Q: What does PBE+D3(BJ) give for Na2Zn2CSe (P4mm, no. 99)?
A: The electron effective mass is 0.12 mₑ.

Task: estimate the GW (G0W0 from PBE) result for ferroelectric sodium nitrite (-2.4% (100) biaxial strain).
Answer: theoretical smallest direct gap 6.809 eV
Measurements on unstrained NaNO2 (Imm2) find an optical gap of 3.14 eV (293 K).

Task: estimate the DFT-PBEsol result for Pb3Ti2SnO9 (Pm, no. 6) (+2% (001) biaxial strain).
Answer: unit cell dimension a 5.827 angstrom, b lattice parameter 4.038 angstrom, cell length c 8.783 angstrom, density 8.202 g/cm³, nearest-neighbor distance averaged over all atoms 2.031 angstrom and shortest center-to-vertex distance in the Ti coordination polyhedron 1.777 angstrom

Q: What does DFT-PBE give for epsilon-dititanium nitride (P42/mnm, no. 136) (-0.5% (001) biaxial strain)?
A: The cell volume per atom is 12 Å3/atom.
Measurements on unstrained Ti2N (P42/mnm) find a volume of 12.37 Å³/atom (diffraction).